First-principles data

monoclinic CsRbSc6Hf4N12 (space group P2/m, monoclinic) was studied in PBEsol, where its shear modulus equals 106 GPa and its Young's modulus equals 262 GPa.
triclinic Cs3Y15Sn4Se14 (space group P-1, triclinic) was studied in r2SCAN, where its formation energy equals -1.79 eV per atom.
Within r2SCAN+rVV10, trigonal CrTe2 (space group P-3m1, trigonal) is found to have an exfoliation energy of 35.1 meV/Å² and an exfoliation energy without the dispersion term of 15.6 meV/Å².
monoclinic Ga8P8H3Cl3 (space group C2/m, monoclinic) was studied in r2SCAN+rVV10, where its formation energy equals -0.58 eV per atom.
A (311) slab of monoclinic Ba2Cd3O5 (space group C2/m, monoclinic) was studied in r2SCAN (remark: may be polar), where its surface energy equals 0.83 J/m².
Within r2SCAN, monoclinic Ta8Zn3 (space group C2/m, monoclinic) is found to have a formation energy of 0.02 eV per atom.
hexagonal RbGaH3 (space group P-62m, hexagonal) was studied in r2SCAN, where its shear modulus equals 7 GPa and its Young's modulus equals 18 GPa.
Within r2SCAN, a (11-23) slab of rhombohedral Li6CuAl2 (space group R-3m, rhombohedral) is found to have a surface energy of 0.77 J/m².
β-Li3BN2 was studied in r2SCAN, where its net magnetic moment equals 0.00 μB per atom.
Within a search for hops corrected in HSE06 (with a learned potential, which alone relaxed some or all structures), Pm2Zr2O7 (space group Ama2) (remark: here with no correction for the supercell's size) is found to have a migration barrier for interstitial Cu along the easiest path, by HSE06 of 1.43 eV.
A (103) slab of cubic Mn15TcN16 (space group Im-3m, cubic) was studied in r2SCAN, where its surface energy equals 1.29 J/m².
Within r2SCAN, Ti2OTe2 (space group I4/mmm) is found to have a density of 5.19 g/cm³ and a cohesive energy of 5.02 eV/atom.
Within r2SCAN+rVV10, a (11-3) slab of monoclinic LiGdHg7Zn7Se8S8 (space group Cm, monoclinic) is found to have a surface energy of 0.49 J/m².
Within r2SCAN, orthorhombic Sr2MgPt2 (space group Immm, orthorhombic) is found to have a density of 7.94 g/cm³, an energy above competing phases of 10 meV/atom, a cohesive energy of 4.16 eV/atom and a states at Fermi level of 0.44 per eV per atom.
Within r2SCAN, a (0001) slab of rhombohedral Co2RhIr (space group R3m, rhombohedral) (slab: large) is found to have an adsorption energy of O by r2SCAN of 0.62 eV.
Within r2SCAN, cubic HfZrTi6N8 (space group Fm-3m, cubic) is found to have a shear modulus of 185 GPa and a Young's modulus of 456 GPa.
Within r2SCAN, monoclinic CeCuZn7Co15S32 (space group Cm, monoclinic) (without spin polarization) is found to have a formation energy of -0.69 eV per atom.
Within r2SCAN+rVV10, tetragonal Ba2O (space group P4/nmm, tetragonal) is found to have a bulk modulus of 19 GPa.
Within r2SCAN, against HSE06's band edges, interstitial H in BaTm2O4 (space group P-6) (remark: 4f levels left out) is found to have a defect's donor level, below the conduction-band bottom of 0.72 eV, a defect's deepest level, from the nearer band edge of 0.72 eV, a defect's acceptor level, above the valence-band top of 3.29 eV and a formation energy of interstitial H⁺ at the valence-band top, from H2 gas of -1.67 eV.
Within r2SCAN+rVV10, orthorhombic LaNi3 (space group Pmma, orthorhombic) is found to have a density of 8.31 g/cm³, a cohesive energy of 4.95 eV/atom and a states at Fermi level of 0.766 per eV per atom.
Co2B (space group I4/mcm) was studied in r2SCAN, where its bulk modulus equals 281 GPa.
Within r2SCAN+rVV10, a (102) slab of orthorhombic CaBe2As2 (space group Pnma, orthorhombic) is found to have a surface energy of 0.86 J/m².
Within r2SCAN, monoclinic YB3O6 (space group C2/c, monoclinic) is found to have a bulk modulus of 92 GPa.
β-Ga2Se3 (space group Cc) was studied in r2SCAN+rVV10, where its density equals 5.08 g/cm³, its energy above competing phases equals -24 meV/atom and its cohesive energy equals 3.53 eV/atom. Measurements on Ga2Se3 (phase not stated) find a cohesive energy of 3.37 eV per atom (heats of formation).
tetragonal CsCu2S2 (space group I4/mmm, tetragonal) was studied in r2SCAN, where its net magnetic moment equals 0.00 μB per atom.
Within r2SCAN+D4, a (001) slab of tetragonal Nb4S (space group P4/nmm, tetragonal) is found to have a work function of 4.17 eV.
Within r2SCAN, the (31-1) surface of CsV4O10 (space group C2/m) is found to have a surface energy of 0.35 J/m².
BiMg2VO6 (space group Pnma) was studied in r2SCAN, where its formation energy equals -2.48 eV per atom.
Ta2V4O9 (space group P-3c1) was studied in r2SCAN, where its largest atomic moment equals 2.04 μB, its magnetisation equals 0.00 T and its lead of parallel spins over the best other order equals -258 meV per magnetic atom.
cubic Ni2AlSi3 (space group Pn-3m, cubic) was studied in r2SCAN, where its net magnetic moment equals 0.00 μB per atom.
Within HSE06+D3, tetragonal AgIn3P2Te2 (space group P-4m2, tetragonal) is found to have a formation energy of -0.27 eV per atom.
SrGeO3 (space group Pm-3m) was studied in HSE06, where its calculated least direct gap equals 2.69 eV and its calculated band gap with spin-orbit coupling equals 1.97 eV. In the lab, it shows a smallest direct gap of 3.5 eV (cubic perovskite) and a band gap of 2.8 eV (cubic perovskite).